With PBEsol on HSE06 bands+SOC, we obtain for MgZnO2 (space group P-4m2) (+2% biaxial strain in the (100) plane) an electron mobility at 300 K (mean over directions) of 200.4 cm²/(V s), an electron mobility at 300 K (in the strained plane, on average) of 208.5 cm²/(V s) and an electron mobility at 300 K (normal to the strained plane) of 184.0 cm²/(V s).
Calculations on BaAlGeH (space group No. 156) (uniaxial [0001] strain of -1.6%) with PBEsol on HSE06 bands+SOC yield an electron mobility at 300 K (mean over directions) of 142.2 cm²/(V s), an electron mobility at 300 K (along the stress) of 51.53 cm²/(V s), an electron mobility at 300 K (across the stress, on average) of 187.5 cm²/(V s), a hole mobility at 300 K (mean over directions) of 171.9 cm²/(V s), a hole mobility at 300 K (along the stress) of 89.55 cm²/(V s) and a hole mobility at 300 K (across the stress, on average) of 213.1 cm²/(V s).
With PBEsol on HSE06 bands+SOC, we obtain for zinc-blende ZnS (uniaxial [111] strain of -1.5%) an electron mobility at 300 K (mean over directions) of 464.8 cm²/(V s), an electron mobility at 300 K (along the stress) of 443.9 cm²/(V s), an electron mobility at 300 K (across the stress, on average) of 475.3 cm²/(V s), a hole mobility at 300 K (mean over directions) of 69.97 cm²/(V s), a hole mobility at 300 K (along the stress) of 139.6 cm²/(V s) and a hole mobility at 300 K (across the stress, on average) of 35.17 cm²/(V s). In the lab, unstrained ZnS (sphalerite, F-43m) shows an electron mobility of 180 cm²/(V s) (298 K). In the lab, unstrained ZnS (β, zincblende, F-43m) shows a hole mobility of 10 cm²/(V s).
Calculations on InAl2N3 (space group No. 156) (biaxially strained by -3% in the (0001) plane) with PBEsol on HSE06 bands+SOC yield an electron mobility at 300 K (mean over directions) of 567.1 cm²/(V s), an electron mobility at 300 K (in the strained plane, on average) of 459.7 cm²/(V s), an electron mobility at 300 K (normal to the strained plane) of 781.9 cm²/(V s), a hole mobility at 300 K (mean over directions) of 21.98 cm²/(V s), a hole mobility at 300 K (in the strained plane, on average) of 32.85 cm²/(V s) and a hole mobility at 300 K (normal to the strained plane) of 0.225 cm²/(V s).
Calculations on AlIn3N4 (space group No. 215) with PBEsol on HSE06 bands+SOC yield an electron mobility at 300 K (mean over directions) of 1641 cm²/(V s) and a hole mobility at 300 K (mean over directions) of 19.36 cm²/(V s). Measurements on In0.75Al0.25N (alloy, P63mc) find an electron mobility of 2 cm²/(V s) (film, 8e+19 carriers per cm³).
Calculations on c-BP with PBEsol on HSE06 bands+SOC yield an electron mobility at 300 K (mean over directions) of 1383 cm²/(V s) and a hole mobility at 300 K (mean over directions) of 1013 cm²/(V s). Measurements on BP (F-43m) find an electron mobility of 40 cm²/(V s) (zincblende, 300 K, approximate) and a hole mobility of 500 cm²/(V s) (1e+18 carriers per cm³, 295 K).
With PBEsol on HSE06 bands+SOC, we obtain for HfPtSi (space group No. 216) (biaxially strained by -0.75% in the (111) plane) an electron mobility at 300 K (mean over directions) of 57.14 cm²/(V s), an electron mobility at 300 K (in the strained plane, on average) of 55.26 cm²/(V s), an electron mobility at 300 K (normal to the strained plane) of 60.90 cm²/(V s), a hole mobility at 300 K (mean over directions) of 168.9 cm²/(V s), a hole mobility at 300 K (in the strained plane, on average) of 205.9 cm²/(V s) and a hole mobility at 300 K (normal to the strained plane) of 95.10 cm²/(V s).
Calculations on NaInO2 (space group No. 166) (biaxially strained by +1.2% in the (0001) plane) with PBEsol on HSE06 bands+SOC yield an electron mobility at 300 K (mean over directions) of 185.4 cm²/(V s), an electron mobility at 300 K (in the strained plane, on average) of 205.1 cm²/(V s) and an electron mobility at 300 K (normal to the strained plane) of 146.0 cm²/(V s).
Calculations on CuAu-ordered GaAlAs2 (space group P-4m2) (+1.6% uniaxial strain along [001]) with PBEsol on HSE06 bands+SOC yield an electron mobility at 300 K (mean over directions) of 1381 cm²/(V s), an electron mobility at 300 K (along the stress) of 1533 cm²/(V s), an electron mobility at 300 K (across the stress, on average) of 1305 cm²/(V s), a hole mobility at 300 K (mean over directions) of 312.5 cm²/(V s), a hole mobility at 300 K (along the stress) of 253.4 cm²/(V s) and a hole mobility at 300 K (across the stress, on average) of 342.0 cm²/(V s).
With PBEsol on HSE06 bands+SOC, we obtain for zinc-blende ZnSe (space group F-43m) (+1% biaxial strain in the (001) plane) an electron mobility at 300 K (mean over directions) of 783.2 cm²/(V s), an electron mobility at 300 K (in the strained plane, on average) of 785.4 cm²/(V s), an electron mobility at 300 K (normal to the strained plane) of 778.8 cm²/(V s), a hole mobility at 300 K (mean over directions) of 83.26 cm²/(V s), a hole mobility at 300 K (in the strained plane, on average) of 74.27 cm²/(V s) and a hole mobility at 300 K (normal to the strained plane) of 101.2 cm²/(V s). In experiments on ZnSe (F-43m), the hole mobility is 28 cm²/(V s) (300 K, undoped). In experiments on unstrained ZnSe (F-43m), the electron mobility is 600 cm²/(V s) (295 K).
Calculations on zinc-blende GaAs (space group No. 216) (biaxially strained by -1.5% in the (001) plane) with PBEsol on HSE06 bands+SOC yield an electron mobility at 300 K (mean over directions) of 8623 cm²/(V s), an electron mobility at 300 K (in the strained plane, on average) of 8746 cm²/(V s), an electron mobility at 300 K (normal to the strained plane) of 8378 cm²/(V s), a hole mobility at 300 K (mean over directions) of 712.2 cm²/(V s), a hole mobility at 300 K (in the strained plane, on average) of 823.8 cm²/(V s) and a hole mobility at 300 K (normal to the strained plane) of 489.1 cm²/(V s). Experimentally, unstrained GaAs (F-43m) has an electron mobility of 8000 cm²/(V s) (295 K, Hall mobility) and a hole mobility of 400 cm²/(V s) (low field).
With PBEsol on HSE06 bands+SOC, we obtain for AlBP2 (space group No. 156) (biaxially strained by +1% in the (11-20) plane) an electron mobility at 300 K (mean over directions) of 686.9 cm²/(V s), an electron mobility at 300 K (in the strained plane, on average) of 780.4 cm²/(V s), an electron mobility at 300 K (normal to the strained plane) of 499.9 cm²/(V s), a hole mobility at 300 K (mean over directions) of 362.1 cm²/(V s), a hole mobility at 300 K (in the strained plane, on average) of 187.5 cm²/(V s) and a hole mobility at 300 K (normal to the strained plane) of 711.3 cm²/(V s).
Calculations on rock-salt SrTe (space group Fm-3m) with PBEsol on HSE06 bands+SOC yield an electron mobility at 300 K (mean over directions) of 70.57 cm²/(V s), an electron mobility at 300 K (in the strained plane, on average) of 70.57 cm²/(V s), an electron mobility at 300 K (normal to the strained plane) of 70.57 cm²/(V s), a hole mobility at 300 K (mean over directions) of 52.62 cm²/(V s), a hole mobility at 300 K (in the strained plane, on average) of 52.62 cm²/(V s) and a hole mobility at 300 K (normal to the strained plane) of 52.62 cm²/(V s).
With PBEsol on HSE06 bands+SOC, we obtain for SiC (space group No. 187) an electron mobility at 300 K (mean over directions) of 1167 cm²/(V s), an electron mobility at 300 K (in the basal plane) of 917.4 cm²/(V s), an electron mobility at 300 K (along c) of 1666 cm²/(V s), a hole mobility at 300 K (mean over directions) of 293.5 cm²/(V s), a hole mobility at 300 K (in the basal plane) of 372.7 cm²/(V s) and a hole mobility at 300 K (along c) of 134.9 cm²/(V s). In the lab, SiC (4H, P63mc) shows an electron mobility of 1000 cm²/(V s) (in the basal plane), an electron mobility of 1000 cm²/(V s) (along c, 298 K, light doping, 1e14 cm-3), a hole mobility of 120 cm²/(V s) (in the basal plane, 298 K) and a hole mobility of 115 cm²/(V s) (along c, 298 K, light doping, 1e14 cm-3). In the lab, SiC (6H, P63mc) shows a hole mobility of 40 cm²/(V s) (300 K, drift mobility). In the lab, SiC (phase not stated) shows an electron mobility of 950 cm²/(V s).
With PBEsol on HSE06 bands+SOC, we obtain for zinc-blende GaSb (space group No. 216) (at a pressure of 2 GPa) an electron mobility at 300 K (mean over directions) of 1563 cm²/(V s) and a hole mobility at 300 K (mean over directions) of 1081 cm²/(V s). Experiment gives GaSb (ZnS type, F-43m) at ambient pressure an electron mobility of 4000 cm²/(V s). Experiment gives GaSb (cubic, F-43m) at ambient pressure a hole mobility of 850 cm²/(V s) (300 K).
Calculations on AlBPSb (space group No. 156) with PBEsol on HSE06 bands+SOC yield an electron mobility at 300 K (mean over directions) of 637.3 cm²/(V s), an electron mobility at 300 K (in the basal plane) of 566.8 cm²/(V s), an electron mobility at 300 K (along c) of 778.4 cm²/(V s), a hole mobility at 300 K (mean over directions) of 1207 cm²/(V s), a hole mobility at 300 K (in the basal plane) of 1583 cm²/(V s) and a hole mobility at 300 K (along c) of 454.1 cm²/(V s).